First-principles data

orthorhombic Hf2GeSiO8 (Cmm2), +3.6% shear strain between [001] and [100] by HSE06@PBE -> calculated band gap 4.68 eV
tetragonal NbHfC2 (P4/mmm), +1.6% biaxial strain in the (100) plane, other dimensions held by r2SCAN -> calculated band gap 0.00 eV
hexagonal AlScIn2O6 (P-6m2) by LDA -> calculated band gap 2.36 eV
As2SiWO8 (Pm) by rev-vdW-DF2 -> calculated band gap 2.09 eV
rhombohedral Zr3HfC3N (R3m), +2.4% biaxial strain in the (0001) plane, other dimensions held by AM05 -> calculated band gap 0.00 eV
FeSi-type RuSi (P213) by PBE -> calculated band gap 0.24 eV [experiment: band gap 0.26 eV (electrical transport)]
tetragonal ScLaMgO4 (I4mm) by PBEsol -> calculated band gap 2.73 eV
B20 MnSi, +3% biaxial strain in the (111) plane by rSCAN -> calculated band gap 0.00 eV [experiment: unstrained MnSi (P213): band gap 0 eV (a metal, no gap)]
In2AsN (P-4m2), -1% biaxial strain in the (001) plane by r2SCAN -> calculated band gap 0.00 eV
NbVNi6 (C2/m), +2% uniaxial strain along [001] by MS2 -> calculated band gap 0.00 eV
WMoSSe3 (P3m1) by HSE06@PBE -> calculated band gap 1.29 eV
FeSiO3 (C2/c), spins ferromagnetic by revTPSS -> calculated band gap 0.00 eV
Cd3ZnS2Se2 (Pm), +2.4% biaxial strain in the (001) plane, other dimensions held by HSE06@PBE -> calculated band gap 1.65 eV
monoclinic BAlSbAs (Cm) by HSE06 -> calculated band gap 0.42 eV
wurtzite AlN (P63mc), on the lattice of GaN by HSE06 -> calculated band gap 4.97 eV [experiment: unstrained AlN (adamantine, P63mc): band gap 6.2 eV (300 K)]
2H-SnS2 (P-3m1), -1% uniaxial strain along [1-100] by HSE06 -> calculated band gap 1.90 eV [experiment: SnS2 (P-3m1): band gap 2.21 eV (single crystal, grown by chemical vapor transport)]